First-principles data

* ZnZr<sub>2</sub> (space group I4/mmm), V<sub>Zr</sub><sup>0</sup> center, 27-atom cell: r2SCAN+rVV10 electronic DOS in a window of about ±0.4 eV centered on the Fermi energy 0.853 states/eV per atom
* Sb2SeTe2 (space group R3m): PBE+D3(BJ) average volume per atom 29.5 Å³/atom; vs measured: Sb2SeTe2 (R-3m): volume 30.32 Å³/atom (302 K, diffraction)
* Ti<sub>2</sub>TaNbRu<sub>8</sub>Al<sub>4</sub> (space group I4/mmm): SCAN (remark: doubtful: it includes the strain energy of another functional's geometry) formation energy referenced to the P4/mmm phases of TiTaRu<sub>4</sub>Al<sub>2</sub> and TiNbRu<sub>4</sub>Al<sub>2</sub> -0.015 meV/atom
* IrPt<sub>4</sub> (space group I4/m), Ga<sub>Pt</sub> center, 4.17% Ga: PBE electronic DOS in a window of about ±0.4 eV centered on the Fermi energy 1.347 states/eV per atom
* Ta<sub>4</sub>NbC<sub>5</sub> (space group C2/m), N<sub>C</sub> center (next to 6 Ta), 1 in 15: MACE-MPA-0 (machine-learned potential) substitution energy E<sub>sub</sub> -0.76 eV
* CaCdF4 (space group R-3m), neutral Cd-on-Ca antisite, 24-atom cell: PBEsol average outward relaxation of the first-neighbor shell around the defect -0.001 angstrom, largest displacement of a host atom 0.004 angstrom
* InGaN<sub>2</sub> (space group P3m1), In<sub>Ga</sub><sup>0</sup> center (site 1 of 4), 48-atom cell, from the pure elements: PBEsol energy of formation 0.91 eV
* HfSiC<sub>2</sub> (11-20) surface (space group P3m1), 6.7 Å film: PW91 theoretical energy gap 1.15 eV
* GeSiO<sub>4</sub> (110) surface (space group C222<sub>1</sub>), 10.2 Å film: HSE06 (remark: doubtful: a label or description may not fit the structure that was computed) theoretical smallest valence-to-conduction band gap at the same k-point 5.780 eV
* WRu (space group R-3m): WC electronic DOS in a window of about ±0.2 eV centered on the Fermi energy 0.930 states/eV per atom, avg. Fermi velocity v<sub>F</sub> 5.659 10⁵ m/s
* rock salt magnesium oxide (001) surface, 12.8 Å film: LDA (VWN) theoretical smallest valence-to-conduction band gap at the same k-point 3.650 eV; vs measured: bulk MgO (rock-salt, Fm-3m): band gap 7.8 eV (approximate)
* hexagonal niobium disilicide (0001) surface, 6.6 Å film: PBE (remark: doubtful: it includes the strain energy of another functional's geometry) specific surface energy 2.26 J m-2